Crystal, Space group, Theory, Atomic volume [Å³/atom], experiment
Ti3PbN, Pm-3m, r2SCAN, 15.2, -
Ca2SiO4, "P212121, No. 19", r2SCAN, 12.5, Ca2SiO4 (P21/c): volume 12.37 Å³/atom (diffraction)
Ge2WO5, "Immm, No. 71", r2SCAN, 18.1, -
SrBC2, C2/m, r2SCAN+rVV10, 13.7, -
Cu2PdO3, "Cccm, No. 66", r2SCAN+U+rVV10, 11.2, -
V2OCl4, "Pmmn, No. 59", r2SCAN+U+rVV10, 22.2, -
MnVSe3F, "Cm, No. 8", r2SCAN+rVV10, 18.9, -
AgTiVO5, P-1, r2SCAN, 12.2, -
MoB2O6, Cm, r2SCAN, 13.2, -
CaMgCoSnS4, "Pm, No. 6", r2SCAN, 22.3, -
La3O4, C2/m, r2SCAN, 18.2, -
CaMgRh2O5, "Pmc21, No. 26", r2SCAN, 10.7, -
Ir2MnSn, P4/mmm, r2SCAN, 15.5, -
Ni3MoO6, "P-1, No. 2", r2SCAN+U, 10.6, -
Mn2AlGe2, P63/mmc, r2SCAN, 15.4, -
Si3B3P3H16, "I212121, No. 24", r2SCAN, 41.5, -
LiSm2YTe5, "C2/m, No. 12", r2SCAN, 33.5, -
BiGaSe2, "R-3m, No. 166", r2SCAN+D4, 25.8, -
AgBi2SbO6, "P-1, No. 2", r2SCAN+rVV10, 14.7, -
AgCd2AlTe4, "I-42m, No. 121", r2SCAN+rVV10, 32.4, -
CaRu2Se5, "P21, No. 4", r2SCAN, 20.2, -
Zn5CN2, "C222, No. 21", r2SCAN+rVV10, 13.4, -
MgCoFe2Mo2O8, "C2/m, No. 12", r2SCAN+U, 11.3, -
Cs4NaPbNS3, "P-1, No. 2", r2SCAN, 37.0, -
DyYbHf, "P-3, No. 147", r2SCAN, 29.9, -
BaZrNbSe5, "P-1, No. 2", r2SCAN, 29.2, -
CuSc3O6, Pbam, r2SCAN, 11.4, -
Sr2LaAlO5, "P21/c, No. 14", r2SCAN, 15.2, -
Be3(BO3)(CO3)(OH), "P1, No. 1", HSE06, 8.9, -
TiNb3N4, "Pm-3m, No. 221", r2SCAN, 10.5, -
CuInZrTe4, "Pm, No. 6", r2SCAN+rVV10, 31.4, -
BiSc3O6, "R-3m, No. 166", r2SCAN+rVV10, 12.6, -